{"compound": "ordered Sn0.5Si0.5O2 (100) surface", "space_group": "P-42_1m", "system": "6.7 Å thick film", "method": "LDA", "E_vac − E_VBM [eV]": 7.80}
{"compound": "Ga2O3", "system": "(100)-oriented film, film thickness ~12 Å", "method": "LDA", "E_vac − E_VBM [eV]": 7.47}
{"compound": "CuPt-type In0.5Al0.5P (11-20) surface", "system": "4.0 Å thick film", "method": "PBEsol+D3(BJ)", "E_vac − E_VBM [eV]": 5.61}
{"compound": "Ge (001) surface", "space_group": "P4_32_12", "system": "H-passivated thin film, t = 7.2 Å", "method": "r2SCAN", "E_vac − E_VBM [eV]": 5.37}
{"compound": "LaLuO3 (100) surface", "space_group": "Pnma", "system": "11.8 Å thick film", "method": "PBE", "E_vac − E_VBM [eV]": 5.18}
{"compound": "β-GaS", "space_group": "P6_3/mmc", "system": "ultrathin sheet, 1 layer thick", "method": "HSE06@PBE", "E_vac − E_VBM [eV]": 6.72, "experiment": "GaS (P63/mmc): ionisation energy 6.5 eV (ultraviolet photoemission in ultrahigh vacuum)"}
{"compound": "GeSi3C (010) surface", "space_group": "Cm", "system": "3.5 Å thick film", "method": "r2SCAN", "E_vac − E_VBM [eV]": 5.31}
{"compound": "ordered Ga0.6Al0.4Sb", "system": "(11-20)-oriented film, approx. thickness: 9 Å, orientation: {110} (parent cubic basis), substitution: Bi for outermost Sb", "method": "HSE06@PBE", "E_vac − E_VBM [eV]": 4.48}
{"compound": "Al3PN2 (110) surface", "space_group": "Cmc2_1", "system": "5.0 Å thick film", "method": "HSE06", "E_vac − E_VBM [eV]": 6.44}
{"compound": "ZrSSe", "system": "sheet", "method": "PBEsol", "remark": "doubtful", "E_vac − E_VBM [eV]": 5.75}
{"compound": "TiO2 (010) surface", "space_group": "Pnma", "system": "5.7 Å thick film", "method": "PBE", "E_vac − E_VBM [eV]": 7.80, "experiment": "TiO2 (anatase, I41/amd): ionisation energy 7.3 eV (valence band maximum relative to vacuum)"}
{"compound": "Ge5SiP6", "space_group": "Cm", "system": "ultrathin sheet, 1 layer thick", "method": "PBE0@PBE", "E_vac − E_VBM [eV]": 6.34}
{"compound": "Sn3S4Se2", "space_group": "C2/m", "system": "sheet, 1 layer", "method": "PBE", "E_vac − E_VBM [eV]": 6.14}
{"compound": "tungstenite (WS2)", "space_group": "P6_3/mmc", "system": "ultrathin sheet, 1 layer thick", "method": "rev-vdW-DF2", "E_vac − E_VBM [eV]": 5.91, "experiment": "WS2 (R3m): ionisation energy 5.74 eV (film, 1 layer)"}
{"compound": "Sc2SnO5", "system": "(001) film, about 10 Å thick (on the ordered crystal's own axes)", "method": "rSCAN", "E_vac − E_VBM [eV]": 5.71}
{"compound": "Pb2SnSe3 (11-20) surface", "space_group": "P-3m1", "system": "8.6 Å thick film", "method": "vdW-DF-cx", "E_vac − E_VBM [eV]": 4.49}